{"formula": "pentaniobium trisilicide", "sg": "I4/mcm, tetragonal", "case": "pressure: 4 GPa", "xc": "HSE06", "N(E) within ~0.4 eV of E_F [states/eV per atom]": 0.321}
{"formula": "Cs2GeI4", "sg": "I4/mmm, tetragonal", "xc": "PBEsol", "polycrystalline shear modulus in the Voigt-Reuss-Hill approximation [GPa]": 6.08, "Young's modulus (Voigt–Reuss–Hill average) [GPa]": 15.99, "stiffness matrix element C11 [GPa]": 35.99, "stiffness matrix element C12 [GPa]": 4.80, "stiffness matrix element C13 [GPa]": 5.58}
{"formula": "Ba4Zr3Se10", "sg": "I4/mmm, tetragonal", "xc": "MACE-MPA-0 (machine-learned potential)", "volume [Å³/atom]": 30}
{"formula": "GeAs2Te4", "sg": "R-3m, rhombohedral", "case": "+1% biaxial strain parallel to (0001), zero out-of-plane strain", "xc": "HSE06", "computed lowest direct band-gap energy E_dir [eV]": 0.516}
{"formula": "copper germanium sulphide", "sg": "Imm2, orthorhombic", "case": "+3% (100) biaxial strain", "experiment": "unstrained Cu2GeS3 (low-temperature): density 4.46 g/cm³", "xc": "r2SCAN", "lattice constant a [Å]": 3.653, "unit-cell parameter b [Å]": 11.44, "lattice parameter c [Å]": 5.435, "density ρ [g/cm³]": 4.328, "avg. NN distance r_NN [Å]": 2.275, "distance from germanium to the closest atom in its first coordination shell [Å]": 2.233}
{"formula": "C6H6N2O2Te", "sg": "P-1, triclinic", "case": "pressure: 2 GPa", "xc": "PET-OMat-S+D3(BJ) (machine-learned potential)", "remark": "without LO-TO splitting", "highest-frequency Γ mode without LO–TO splitting [cm⁻¹]": 3316}
{"formula": "NiPdSn8", "sg": "C222, orthorhombic", "xc": "PBEsol", "volume [Å³/atom]": 23}
{"formula": "RaCr2Bi2", "sg": "I4/mmm, tetragonal", "xc": "PBEsol", "remark": "not the ground state", "density ρ [g/cm³]": 8.462, "avg. NN distance r_NN [Å]": 2.994, "lattice constant a [Å]": 4.729, "lattice parameter c [Å]": 13.12, "average of the 4 shortest interatomic distances from the Cr site [Å]": 2.793}
{"formula": "CuGa2PS2", "sg": "I-4m2, tetragonal", "xc": "PET-MAD-S 1.6 (machine-learned potential)", "bulk modulus K [GPa]": 77}
{"formula": "Na2ScBiSe2S2", "sg": "P2/m, monoclinic", "case": "+1.5% (001) biaxial strain", "xc": "HSE06+BSE", "median ħω of optical transitions [eV]": 4.079}
{"formula": "hcp yttrium", "experiment": "volume 33.79 Å³/atom (diffraction)", "xc": "r2SCAN", "volume [Å³/atom]": 33}
{"formula": "CoNi3GeSi3", "sg": "R3, rhombohedral", "case": "+3% biaxial strain parallel to (0001), zero out-of-plane strain", "xc": "r2SCAN", "N(E) within ~0.2 eV of E_F [states/eV per atom]": 0.365, "ΔE vs. the undeformed cell [meV per atom]": 26.10, "mean in-plane normal stress in the tension-positive convention [GPa]": 11.36}
{"formula": "Ba2Mg4GaSn3", "sg": "P-4m2", "case": "+1% uniaxial strain along [001]", "xc": "PET-OMat-S (machine-learned potential)", "ΔE vs. the undeformed cell [meV per atom]": 0.399, "uniaxial stress σ (positive in tension) [GPa]": 0.455}
{"formula": "MnCr2O8", "sg": "P-3, trigonal", "case": "120° spiral magnetic order", "xc": "rev-vdW-DF2", "total magnetic moment per atom [μB/atom]": 0.0}
{"formula": "GaPd6Te", "sg": "P4/mmm, tetragonal", "xc": "PET-OMat-S (machine-learned potential)", "stiffness matrix element C44 [GPa]": 31.44, "polycrystalline Poisson's ratio ν (Hill average)": 0.400, "polycrystalline longitudinal elastic wave velocity v_l [km/s]": 3.917, "polycrystalline shear wave velocity [km/s]": 1.596, "Debye temperature from elastic constants [K]": 213.3}
{"formula": "MgZn3Hg2S6", "sg": "P1, triclinic", "xc": "r2SCAN", "computed lowest direct band-gap energy E_dir [eV]": 1.719}